Simulation summary

| Crystal | Symmetry | System | Theory | Remark | Result | lab value |
|---|---|---|---|---|---|---|
| wurtzite zinc telluride | P6$_{3}$mc | - | PBEsol | - | calculated band-gap energy 1.28 eV | ZnTe (P63mc): band gap = 2.3 eV (nanostructure, micro-photoluminescence of single nanowires at room temperature) |
| Ta-In compound Ta$_{3}$In | Cmmm | - | HSE06 | doubtful: it includes the strain energy of another functional's geometry | enthalpy of formation 0.03 eV per atom | - |
| InAl2AsSb2 | P3m1 | - | HSE06 | - | calculated lowest direct bandgap 0.418 eV; orientationally averaged effective hole mass (harmonic average) 0.158 m0; Voigt–Reuss–Hill shear modulus 31.12 GPa; Hill-averaged Young's modulus 78.65 GPa; c$_{11}$ 100.1 GPa; c$_{12}$ 33.38 GPa | - |
| Fe-Pd-Cu-Pt compound Fe$_{2}$Pd$_{4}$CuPt | Cmmm | - | v2-sregTM | - | electronic density of states near the Fermi level (within about 0.2 eV) 0.604 states/eV per atom; spin polarization around the Fermi energy -40.52 %; largest atomic spin magnetic moment 3.291 Bohr magnetons | - |
| Ti | Pm-3n | - | r2SCAN | - | net magnetization 0.90 Bohr magnetons per atom | - |
| lithium orthoniobate (Li$_{3}$NbO$_{4}$) | I4/mmm | external pressure of 6 GPa | PET-OMAD-S (machine-learned potential) | - | mean atomic volume 8.4 Å³/atom | Li3NbO4 (C2/m) at ambient pressure: volume = 9.48 Å³/atom (300 K, diffraction) |
| LuTiGe4 | Amm2 | - | PET-OMAD-S (machine-learned potential) | without LO-TO splitting | highest Γ-point phonon frequency 249 cm-1 | - |
| Th3P4 | R-3m | - | mTASK | doubtful | orientationally averaged effective hole mass (harmonic average) 0.161 m0 | - |
| titanium cobalt hydride (Ti$_{2}$CoH$_{2}$) | I4/mmm | - | PET-OMat-S (machine-learned potential) | - | lowest zone-center optical phonon frequency (negative if imaginary) 171.5 cm-1 | - |
| diindium pentatelluride(I) | Cc | - | mTASK | - | m$_{e}$* 0.41 m0 | - |
| ordered Sc$_{0.75}$In$_{0.25}$N | I4/mmm | external pressure of 4.5 GPa | HSE06 | - | calculated band-gap energy 1.58 eV | - |
| titanium niobium carbide (Ti$_{2}$Nb$_{2}$C$_{3}$) | I4/mmm | - | PBEsol | - | mean atomic volume 11.9 Å³/atom | - |